{"compound": "C2 Si3", "space_group": "R3m", "method": "GFN1-xTB (tight binding)", "electronic density of states near the Fermi level (within about 0.2 eV) [states/eV per atom]": 0.204}
{"compound": "TaSiC2", "space_group": "P63mc", "method": "DFT (PBE)", "remark": "doubtful: it includes the strain energy of another functional's geometry", "E_f [eV atom⁻¹]": 0.1}
{"compound": "Pd2 S1 Se3", "space_group": "Pc", "method": "DFT (r2SCAN)", "remark": "doubtful", "electronic density of states near the Fermi level (within about 0.4 eV) [states/eV per atom]": 0.212}
{"compound": "Mn1 P1 Sb1 V1", "space_group": "P3m1", "system": "under 2 GPa pressure", "method": "DFT (PBEsol)", "unit cell dimension a [angstrom]": 3.208, "cell length c [angstrom]": 6.661, "mass density [g/cc]": 7.232, "⟨d_NN⟩ [angstrom]": 2.392}
{"compound": "As4 Ga5 P1", "space_group": "R3m", "method": "PET-MAD-S 1.6 (machine-learned potential)", "mean atomic volume [Å^3/atom]": 22}
{"compound": "Ni1 P1 Sc1", "space_group": "F4̄3m", "method": "DFT-LDA", "mean atomic volume [Å^3/atom]": 14}
{"compound": "cubic hafnium oxide", "method": "PW91", "hole effective mass (harmonic mean over directions) [m0]": 0.726}
{"compound": "CuAu-ordered Ga2PAs", "space_group": "P-4m2", "system": "+1% uniaxial strain along [001]", "method": "PBE+D3(BJ)", "mean atomic volume [Å^3/atom]": 22}
{"compound": "BaSnHf2O6", "space_group": "P4/mmm", "method": "MACE-MPA-0 (machine-learned potential)", "softest optical mode frequency at q = 0 (negative if unstable) [cm⁻¹]": -140.3}
{"compound": "Bi1 O6 Sn2 Ta1", "space_group": "R3̄", "method": "r2SCAN+rVV10", "remark": "doubtful: it includes the strain energy of another functional's geometry", "E_f [eV atom⁻¹]": -1.9}
{"compound": "Co2 Si2 Ti1 V1", "space_group": "Pmc2₁", "system": "under uniaxial strain of +1.2% in the [001] direction", "method": "PET-OMat-S (machine-learned potential)", "mean atomic volume [Å^3/atom]": 13}
{"compound": "B1 Ga1 P2", "space_group": "P3m1", "system": "ε_biax = +1% in the (0001) plane, all other strains zero", "method": "DFT (PBEsol)", "⟨d_NN⟩ [angstrom]": 2.087, "shortest B–neighbor distance in the first coordination shell [angstrom]": 1.981, "maximum first-shell bond length around boron [angstrom]": 2.125}
{"compound": "InBSb2", "space_group": "P3m1", "method": "DFT (PBEsol)", "mean atomic volume [Å^3/atom]": 25}
{"compound": "Br1 Cs1 F2 Tl1", "space_group": "Imm2", "system": "under uniaxial strain of +1% in the [001] direction", "method": "MACE-MPA-0+D3(BJ) (machine-learned potential)", "mean atomic volume [Å^3/atom]": 28}
{"compound": "Al2 La1 O6 Y1", "space_group": "I4̄2m", "system": "ε_biax = +2.4% in the (001) plane, all other strains zero", "method": "HSE06@PBE", "calculated direct gap E_g,dir [eV]": 5.547}
{"compound": "10H-zinc sulfide", "space_group": "P6₃mc", "system": "under uniaxial strain of -2.4% in the [0001] direction", "method": "SevenNet-0 (machine-learned potential)", "energy difference ΔE with respect to the unstrained lattice [meV atom⁻¹]": 3.785, "longitudinal stress in uniaxial tension (+) or compression (−) [GPa]": -2.451}
{"compound": "Sc2O2Se", "space_group": "I4/mmm", "system": "at 6 GPa", "method": "WC", "calculated direct gap E_g,dir [eV]": 2.061}
{"compound": "ZrTi3N4Cl4", "space_group": "Cmm2", "method": "PBE+D3(BJ)", "E_f [eV atom⁻¹]": -1.7}
{"compound": "Au6 Cs4 S5", "space_group": "P31m", "system": "biaxial ε_∥ = +1.5%, (0001) plane", "method": "PBEsol+D3(BJ)", "remark": "doubtful: it relaxed to a cell whose proportions differ from the given one's by over 8%", "hole effective mass (harmonic mean over directions) [m0]": 1.524, "energy difference ΔE with respect to the unstrained lattice [meV atom⁻¹]": 1.586, "direction-averaged in-plane stress σ_ip (positive for tension) [GPa]": 0.611}
{"compound": "O5 Sr2 W1", "space_group": "Pnma", "method": "DFT (PBE)", "mean atomic volume [Å^3/atom]": 14}
{"compound": "Ge2 N4 Sn1", "space_group": "Imma", "system": "biaxial ε_∥ = -1%, (001) plane", "method": "HSE06@PBE", "calculated direct gap E_g,dir [eV]": 2.055}
{"compound": "Al1 As3 Ga2", "space_group": "P3m1", "system": "biaxial ε_∥ = -2.25%, (0001) plane", "method": "RPBE+D3(BJ)", "m_e* [m0]": 0.07}
{"compound": "Hf6 N7 Zr1", "space_group": "C2/m", "system": "biaxial ε_∥ = +2.4%, (001) plane", "method": "DFT (r2SCAN)", "unit cell dimension a [angstrom]": 10.87, "b lattice parameter [angstrom]": 3.266, "cell length c [angstrom]": 9.476, "mass density [g/cc]": 12.52, "⟨d_NN⟩ [angstrom]": 2.243, "shortest Hf–neighbor distance in the first coordination shell [angstrom]": 2.217}
{"compound": "Ba2 Cd1 Ge1 O5", "space_group": "Pmm2", "method": "revPBE", "electronic density of states near the Fermi level (within about 0.2 eV) [states/eV per atom]": 0.168}
{"compound": "Cd2 Mg2 Se7 Zn3", "space_group": "R3m", "method": "RPBE", "softest optical mode frequency at q = 0 (negative if unstable) [cm⁻¹]": 24.45}
{"compound": "N2 Nb1 Zr1", "space_group": "P6̄m2", "system": "under uniaxial strain of +4.5% in the [112̄0] direction", "method": "DFT (PBE)", "remark": "without LO-TO splitting", "highest phonon wavenumber at q = 0 (without LO–TO splitting) [cm⁻¹]": 621}
{"compound": "β-Si3N4", "space_group": "P63/m", "system": "started as P63", "method": "PET-OMAD-S (machine-learned potential)", "mean atomic volume [Å^3/atom]": 10, "measured": "volume 10.40 Å³/atom (295 K, diffraction)"}
{"compound": "Ir1 Ni1 Si2 Ti2", "space_group": "P2₁/m", "method": "DFT (r2SCAN)", "electronic density of states near the Fermi level (within about 0.4 eV) [states/eV per atom]": 0.613}
{"compound": "C6 Ge1 Si6 Sn1", "space_group": "R3m", "method": "GFN1-xTB (tight binding)", "electronic density of states near the Fermi level (within about 0.4 eV) [states/eV per atom]": 0.089}
{"compound": "gallium antimonide-I", "method": "DFT (r2SCAN)", "G_H [GPa]": 33.99, "aggregate Young's modulus Y (VRH) [GPa]": 84.17, "elastic modulus C11 [GPa]": 86.51, "elastic modulus C12 [GPa]": 37.09, "elastic modulus C44 [GPa]": 42.08, "measured": "shear modulus 34.2 GPa (isotropic average of measured elastic constants), Young's modulus 88 GPa (zincblende, isotropic polycrystal average), C11 88.39 GPa (298 K, ultrasonic wave velocities), C12 40.26 GPa (zincblende, 298 K), C44 43.22 GPa (zinc blende, single crystal, 296 K, ultrasound)"}
{"compound": "SiO2", "space_group": "C2/c", "system": "-2.25% biaxial strain in the (001) plane", "method": "Vashishta (force field)", "energy difference ΔE with respect to the unstrained lattice [meV atom⁻¹]": 3.145, "direction-averaged in-plane stress σ_ip (positive for tension) [GPa]": -1.615}
{"compound": "Mo1 Te4 W1", "space_group": "P6̄m2", "method": "rev-vdW-DF2", "elastic modulus C33 [GPa]": 46.94, "elastic modulus C44 [GPa]": 20.89, "Poisson's ratio (Voigt–Reuss–Hill average)": 0.185}